Simulation summary

| Formula | Space group | Case | Method | Remark | Result | experimental value |
|---|---|---|---|---|---|---|
| orthorhombic MgGa2O4 | Cmcm, no. 63 | - | PBEsol | - | shear modulus (VRH average) 89.07 GPa; VRH Young's modulus 231.1 GPa; highest zone-center phonon frequency of the computed cell 695.9 1/cm; ν_VRH 0.297; speed of sound (longitudinal, polycrystalline) 7.344 km s⁻¹; S-wave velocity of the polycrystalline material 3.943 km s⁻¹ | - |
| rock-salt CdO | - | - | LDA | - | DOS near E_F (about ±0.4 eV) 0.305 states/eV per atom | - |
| Lu6TeS12 | R-3 | - | SOGGA | - | heat of formation -1.52 eV atom⁻¹ | - |
| rhombohedral Mg4OTe3 | R3m, no. 160 | - | PBEsol | - | atomic volume 27.5 Å^3/atom | - |
| Zn2SnO4 | I-42d | - | PBEsol | without LO-TO splitting | highest optical phonon frequency at Γ 644 1/cm | Zn2SnO4 (inverse spinel, Fd-3m): highest zone-centre phonon 667 cm⁻¹ (ceramic, 300 K, Raman spectroscopy) |
| tetragonal HfV3N4 | I4/mmm, no. 139 | - | GFN1-xTB (tight binding) | - | lowest zone-center optical phonon frequency (negative if imaginary) 48.49 1/cm | - |
| rhombohedral H3SBr | R3m, no. 160 | - | r2SCAN+D3(BJ) | doubtful: it relaxed to a cell whose proportions differ from the given one's by over 8% | lowest zone-center optical phonon frequency (negative if imaginary) 115.1 1/cm | - |
| tetragonal RbMg4P2As | P4/mmm, no. 123 | uniaxial strain ∥ [100]: +3.6%, transverse dimensions constant | PBEsol+D3(BJ) | - | computed energy gap 1.00 eV | - |
| Pd2Ni2GeSi | P4mm | - | PBEsol | - | ab-plane ρ × λ 24.79 10⁻¹⁶ Ω m²; c-axis resistivity scaling figure of merit (ρ_0λ) 30.53 10⁻¹⁶ Ω m²; ν_VRH 0.344; speed of sound (longitudinal, polycrystalline) 5.562 km s⁻¹; S-wave velocity of the polycrystalline material 2.712 km s⁻¹; elastic Debye temperature θ_D 387.2 K | - |
| RhAlF6 | R-3 | - | HISS | - | average electron effective mass 2.69 m0 | - |
| triclinic In5SnSb3Te | P1, no. 1 | uniaxial [010] strain of -2.4% | PET-OMat-S (machine-learned potential) | - | lowest zone-center optical phonon frequency (negative if imaginary) 40.78 1/cm | - |
| monoclinic MgCuAl4 | C2/m, no. 12 | in the MgAgAl4 lattice | TASK | - | DOS near E_F (about ±0.2 eV) 0.338 states/eV per atom | - |
| tetragonal CsRbCd2Sb2 | P4mm, no. 99 | - | r²SCAN | - | DOS near E_F (about ±0.2 eV) 0.076 states/eV per atom | - |
| tetragonal Ba3LaC4 | I4/mmm, no. 139 | in the Ba3LaO4 lattice | OFR2 | doubtful: a missing or small moment may come from starting with too little spin, or none | DOS near E_F (about ±0.2 eV) 0.888 states/eV per atom | - |
| Rb2TaCl3F | Immm | - | HSE06 | - | heat of formation -1.49 eV atom⁻¹ | - |
| monoclinic Ti4GaSn | C2/m, no. 12 | - | r²SCAN | - | dimensionless electron–phonon coupling λ_el-ph 0.253; electronic mean free path ℓ at 300 K 6.087 nm | - |